GFN1-xTB (tight binding) gives hexagonal indium(III) nitride (-2% (10-10) biaxial strain) a volume of 17.0 Å³ per atom. Experiment gives unstrained InN (P63mc) a volume of 15.39 Å³/atom (diffraction).
PET-MAD-S 1.6+D3(BJ) (machine-learned potential) gives Ga2AlSb3 in P3m1, trigonal a bulk modulus of 52 GPa.
LDA gives ordered Sc0.8In0.2N in R-3m, rhombohedral an electron effective mass of 0.35 electron masses.
LDA gives ordered Ge0.5Sn0.5S1.5Se0.5 in P3m1, trigonal (-3% (0001) biaxial strain) an energy relative to the unstrained cell of 20.18 meV/atom and a mean in-plane stress, positive in tension of -5.301 GPa.
HSE06 predicts that ordered Cd0.5Zn0.5O in P3m1, trigonal has a calculated smallest direct gap of 1.184 eV.
r2SCAN gives ordered W0.5Mo0.5N in Cc, monoclinic a lattice constant a of 5.737 Å, a lattice constant b of 10.04 Å, a lattice constant c of 5.663 Å, a density of 12.54 g/cm³, a mean distance to the nearest neighbour of 2.156 Å and a β of the conventional cell of 90.01 °.
GFN1-xTB (tight binding) gives ordered W0.5Mo0.5S0.25Se1.75 in Cm, monoclinic (-0.75% (100) biaxial strain) a volume of 18.8 Å³ per atom.
rev-vdW-DF2 gives BiGe2InTe5 in P3m1, trigonal (remark: doubtful: the gap is so narrow that the bands may be crossed or inverted) a calculated smallest direct gap of 0.615 eV.
PBE gives CoNiF4 in Cmmm, orthorhombic a volume of 11.7 Å³ per atom.
PBE gives ordered MnS0.5Se0.5 in R-3m, rhombohedral ((0001)-plane biaxial strain: +4.5%, cell clamped out of plane) a calculated band gap of 0.97 eV.
PET-MAD-S 1.6 (machine-learned potential) predicts that cubic potassium hexachlorostannate(IV) ((001)-plane biaxial strain: +2.25%, cell clamped out of plane) has an energy relative to the unstrained cell of 2.801 meV/atom and a mean in-plane stress, positive in tension of 0.672 GPa.
PBE predicts that TlInSSe in P4/mmm (at 1 GPa) has a density of states within about 0.2 eV of the Fermi level of 0.484 states/eV per atom and a mean Fermi velocity of 7.419 10⁵ m/s.
PBE gives Ta9Mn2Os4 in Cmm2, orthorhombic a largest spin moment on one atom of 1.290 μB.
GW (G0W0@PBEsol) gives GaAl2AsSb2 in Pm, monoclinic (under +2.25% shear between [010] and [100]) a calculated smallest direct gap of 0.978 eV.
r2SCAN predicts that indium(I) oxide in Pn-3m, cubic has a density of states within about 0.2 eV of the Fermi level of 0.440 states/eV per atom, an elastic constant C11 of 87.08 GPa, an elastic constant C12 of 50.11 GPa and an elastic constant C44 of -6.93 GPa.
r2SCAN predicts that LaY4N5 in R-3m, rhombohedral has a lowest optical phonon at the zone centre (negative if imaginary) of 52.11 cm⁻¹.
rev-vdW-DF2 predicts that wurtz-stannite Li2CdSnS4 (+1.2% (001) biaxial strain) has a calculated band gap of 1.92 eV. In the lab, unstrained Li2CdSnS4 (Pmn21) shows an optical gap of 3.26 eV (diffuse-reflectance spectroscopy).
rev-vdW-DF2 predicts that WMo3O8 in P-6m2 (+2% uniaxial strain along [1-100]) has an electron effective mass of 0.65 electron masses.
bond-order (force field) predicts that ordered Zn0.5Cd0.5Te in P-4m2, tetragonal (+3.6% (001) biaxial strain) has a lowest optical phonon at the zone centre (negative if imaginary) of 91.64 cm⁻¹.
PBE+D3(BJ) predicts that In3Al4P4As3 in R3m, rhombohedral has a calculated smallest direct gap of 0.772 eV.
PBE predicts that YScAlN3 in Cm has an electron effective mass of 0.24 electron masses.
GFN1-xTB (tight binding) predicts that SnSi9 in I-4 has a hole mass (harmonic mean over directions) of 0.274 m_e, a shear modulus (Hill average) of 43.45 GPa, a Young's modulus (Hill average) of 111.5 GPa, an elastic constant C11 of 135.4 GPa and an elastic constant C12 of 56.50 GPa.
PBEsol gives Ca2TiMnO6 in Fm-3m, cubic (remark: not the ground state) a calculated band gap of 0.73 eV.
PBEsol gives 4H-silicon carbide (-0.8% (0001) biaxial strain) a lowest optical phonon at the zone centre (negative if imaginary) of 188.4 cm⁻¹ and a mean electronic relative permittivity of 7.180. As measured, unstrained SiC (4H, P63mc) has an electronic permittivity of 6.78 (along c).